Calculated properties

| compound | symmetry | method | result | measured |
|---|---|---|---|---|
| HfMoCN | P3m1 | WC | near-Fermi-level density of states (DOS, window half-width ≈ 0.2 eV) 0.357 states/eV per atom; average Fermi velocity 3.578 10⁵ m/s | - |
| Li | Im-3m | r²SCAN | near-Fermi-level density of states (DOS, window half-width ≈ 0.2 eV) 0.437 states/eV per atom; average Fermi velocity 9.311 10⁵ m/s; ħω_p (directional average) 6.963 eV; directionally averaged resistivity–mean free path product 9.662 10⁻¹⁶ Ω m² | plasma energy = 6.4 eV (Drude fit to optical data) |